Simulation summary

compound & space group & case & theory & remark & result & experimental value \\
\hline
MoRu3 & Pmm2 & - & TPSS & - & density of states within about 0.2 eV of the Fermi level 0.913 states/eV per atom; mean Fermi velocity 4.525 10⁵ m/s & - \\
NbSiAs & P4/nmm & - & r²SCAN & - & density of states within about 0.2 eV of the Fermi level 0.184 states/eV per atom; Drude plasma energy (mean over directions) 2.090 eV; Drude plasma energy (in the basal plane) 2.173 eV; resistivity times mean free path, ρλ (mean over directions) 53.56 10⁻¹⁶ Ω m²; resistivity times mean free path, ρλ (in the basal plane) 48.67 10⁻¹⁶ Ω m² & - \\
InAlPb2 & P4/mmm & - & r²SCAN & - & density of states within about 0.2 eV of the Fermi level 0.425 states/eV per atom; mean Fermi velocity 10.60 10⁵ m/s & - \\
L21 Co2FeAl & - & -2.4% uniaxial strain parallel to [001] & HSE06 & - & density of states within about 0.2 eV of the Fermi level 0.308 states/eV per atom; spin polarisation near the Fermi level -8.03 %; largest spin moment on one atom 3.165 μB; energy relative to the unstrained cell 3.986 meV/atom; uniaxial stress, positive in tension -5.381 GPa & CoFe0.5Al0.5 (Pm-3m): ordered moment 2.68 μB (film, 10 nm, for Fe, 300 K, XMCD sum rules) \\
HfNb2C3 & P-3m1 & - & r²SCAN & - & density of states within about 0.2 eV of the Fermi level 0.279 states/eV per atom; Drude plasma energy (mean over directions) 5.300 eV; Drude plasma energy (in the basal plane) 5.550 eV; Drude plasma energy (along c) 4.762 eV; resistivity times mean free path, ρλ (mean over directions) 12.56 10⁻¹⁶ Ω m²; resistivity times mean free path, ρλ (in the basal plane) 11.58 10⁻¹⁶ Ω m² & - \\
Sc3Sn & P63/mmc & - & PBEsol+SOC & - & density of states within about 0.2 eV of the Fermi level 1.815 states/eV per atom & - \\
RbLiZnF6 & P312 & -0.75% uniaxial strain parallel to [0001] & GGA-PBEsol & doubtful: the average over energy may be far from the value at the Fermi level itself, and can even change the other way & density of states within about 0.2 eV of the Fermi level 1.246 states/eV per atom & - \\
NbWRuC & P-6m2 & - & OFR2 & - & density of states within about 0.2 eV of the Fermi level 0.565 states/eV per atom & - \\
HfPS & P4/nmm & - & SG4 & - & density of states within about 0.2 eV of the Fermi level 0.285 states/eV per atom; shear modulus (Hill average) 63.92 GPa; Young's modulus (Hill average) 166.6 GPa; elastic constant C11 197.6 GPa; elastic constant C12 114.7 GPa; elastic constant C13 107.3 GPa & - \\
TaCuGe & P63/mmc & on the lattice of ZrCuGe & SOGGA & - & density of states within about 0.2 eV of the Fermi level 0.470 states/eV per atom & - \\
Hf2Si3C5 & I-4m2 & - & LDA & - & density of states within about 0.2 eV of the Fermi level 0.091 states/eV per atom & - \\
BaAu2ZnGa & I-4m2 & - & vdW-DF-cx & - & density of states within about 0.2 eV of the Fermi level 0.489 states/eV per atom & - \\
ZrFe2Ga & Fm-3m & - & LDA & - & density of states within about 0.2 eV of the Fermi level 1.195 states/eV per atom; mean Fermi velocity 1.702 10⁵ m/s; spin polarisation near the Fermi level -80.36 %; largest spin moment on one atom 0.565 μB & - \\
TiAuZnGa & Pmmm & - & optB86b-vdW & - & density of states within about 0.2 eV of the Fermi level 0.593 states/eV per atom; mean Fermi velocity 4.229 10⁵ m/s & - \\
Hf2TaNbN4 & P3m1 & - & GGA-PBEsol & - & density of states within about 0.2 eV of the Fermi level 0.300 states/eV per atom; shear modulus (Hill average) 171.4 GPa; Young's modulus (Hill average) 434.7 GPa; elastic constant C11 563.5 GPa; elastic constant C12 175.7 GPa; elastic constant C13 190.1 GPa & - \\
Y2C electride & R-3m & +1.6% biaxial strain in the (0001) plane & GGA-PBEsol & - & density of states within about 0.2 eV of the Fermi level 0.977 states/eV per atom; mean Fermi velocity 2.107 10⁵ m/s; energy relative to the unstrained cell 6.566 meV/atom; mean in-plane stress, positive in tension 2.842 GPa & - \\